B2 GaCo (Pm3̄m) by HSE06 => volume 11.4 Å³ per atom [experimental value: volume = 11.92 Å³/atom (diffraction)]
Cu₅Rh (Cmmm), under +5.4% shear between [100] and [001] by LDA => density of states within about 0.2 eV of the Fermi level 0.470 states/eV per atom
Sn₃RuSr (I4mm) by PET-OMat-S (machine-learned potential) (remark: doubtful: the cell is unstable against strain in DFT) => shear modulus (Hill average) 17.29 GPa, Young's modulus (Hill average) 47.28 GPa, elastic constant C11 85.43 GPa, elastic constant C12 38.84 GPa, elastic constant C13 51.22 GPa, elastic constant C33 82.14 GPa
InBNAs (R3m) by PBEsol => energy of formation -0.11 eV per atom
Ta₂SrBaO₆ (P4/mmm), under +1.2% shear between [001] and [110] by MACE-MPA-0 (machine-learned potential) => energy relative to the unstrained cell 0.317 meV/atom, shear stress 0.619 GPa
GaScS₃ (P2₁/m) by HSE06+D3 => mean distance from Ga to its 4 nearest neighbours 2.284 Å
SnPS₃ (R3̄), uniaxial [112̄0] strain of -3% by LDA (remark: doubtful: the cells may differ in a second way, such as a distortion that only some of them made, so their differences needn't come from the stated change; without LO-TO splitting) => top optical phonon 570 cm⁻¹
SrSnTeO6 (P312) by PET-OMat-S (machine-learned potential) (remark: without LO-TO splitting) => top optical phonon 647 cm⁻¹
BiLaO₂S (P3m1) by PBEsol => shear modulus (Hill average) 44.59 GPa, Young's modulus (Hill average) 117.5 GPa, elastic constant C11 160.7 GPa, elastic constant C12 82.16 GPa, elastic constant C13 80.54 GPa
TaYAs (I4/mmm), +0.75% (001) biaxial strain by HSE06 (remark: doubtful: the k-mesh, or the interpolation on it, may be too coarse) => density of states within about 0.2 eV of the Fermi level 0.510 states/eV per atom
MgNb2Ir3 (P4/mmm) by HSE06 => density of states within about 0.2 eV of the Fermi level 0.603 states/eV per atom
CuLa₂ (I4/mcm) by HSEsol (remark: without LO-TO splitting) => top optical phonon 127 cm⁻¹
Hg4Zn3Se2Te5 (R3m), +2.4% biaxial strain in the (11-20) plane, other dimensions held by r²SCAN => energy relative to the unstrained cell 11.17 meV/atom, mean in-plane stress, positive in tension 2.297 GPa
NiTiGe (Pnma), -1.5% (001) biaxial strain by PBEsol => volume 13.2 Å³ per atom
Cd₄HgSeTe₄ (R3m), +0.75% (0001) biaxial strain by r²SCAN => lattice constant a 4.617 Å, lattice constant c 55.67 Å, density 6.007 g/cm³, mean distance to the nearest neighbour 2.791 Å, shortest distance from Te to its first shell of neighbours 2.831 Å, longest distance from Te to its first shell of neighbours 2.845 Å
WOCl₄ (tungsten oxytetrachloride) (I4) by vdW-DF-cx => volume 21.6 Å³ per atom [experimental value: volume = 23.94 Å³/atom (diffraction)]
TaTiSi (I4/mmm) by MS0 => energy of formation -0.44 eV per atom
Hg₆SeTe₅ (P4̄m2) by HSE06 (remark: doubtful: it includes the strain energy of another functional's geometry) => energy of formation -0.27 eV per atom
NiLaSi₂ (R3m) by r²SCAN => resistivity times mean free path, ρλ (in the basal plane) 16.91 10⁻¹⁶ Ω m², resistivity times mean free path, ρλ (along c) 20.88 10⁻¹⁶ Ω m²
BiLuSr₂O₆ (C2/m) by r²SCAN => lattice constant a 10.18 Å, lattice constant b 5.908 Å, lattice constant c 5.932 Å, density 7.470 g/cm³, mean distance to the nearest neighbour 2.187 Å, β of the conventional cell 125.3 °
wurtzite cadmium telluride (P6₃mc), uniaxial [0001] strain of +1% by sX-LDA => volume 34.1 Å³ per atom [experimental value: unstrained CdTe (F-43m): volume = 34.01 Å³/atom (diffraction)]
Ti₂LaGe₄ (I4/mmm) by SOGGA => energy of formation -0.61 eV per atom
Ga₂NiRh₃ (P3̄m1) by MN15-L => net moment 0.29 μB per atom
HgPb₂ZnS₄ (P4̄2m), in the unit cell of ZnCd₂HgS₄ by PET-OMat-S (machine-learned potential) (remark: without LO-TO splitting) => top optical phonon 346 cm⁻¹